DFT results

* fluorite-type nickel disilicide: GGA-PBEsol volume per atom 13.1 Å³/atom; vs lab value: volume = 13.17 Å³/atom (diffraction)
* WMo3S3Se5 (P3m1): GFN1-xTB (tight binding) (remark: doubtful: it relaxed to a cell whose proportions differ from the given one's by over 8%) orientationally averaged effective hole mass (harmonic average) 0.857 m_e
* HfGeSi₂O₈ (C2, monoclinic): GGA-PBEsol me* 0.62 m_e
* AuPd (R3̄m, rhombohedral): revPBE DOS within ~0.2 eV of EF 0.631 states/eV per atom, average band velocity magnitude at EF 5.222 10⁵ m/s
* Hg2AsBr (P3m1): GGA-PBEsol DOS within ~0.2 eV of EF 0.143 states/eV per atom
* TaY₃O₇ (Cmcm, orthorhombic), ε_biax = -1% in the (001) plane: PET-OMat-S (machine-learned potential) E_strain 2.360 meV per atom, ⟨σ∥⟩ (tension positive) -2.859 GPa
* ordered Ge₀.₂Si₀.₈C (Cm, monoclinic), at 12 GPa: r²SCAN orientationally averaged effective hole mass (harmonic average) 0.467 m_e
* Cu₃CSe (Amm2, orthorhombic): PET-MAD-S 1.6 (machine-learned potential) (remark: without LO-TO splitting) highest-frequency Γ mode without LO–TO splitting 583 1/cm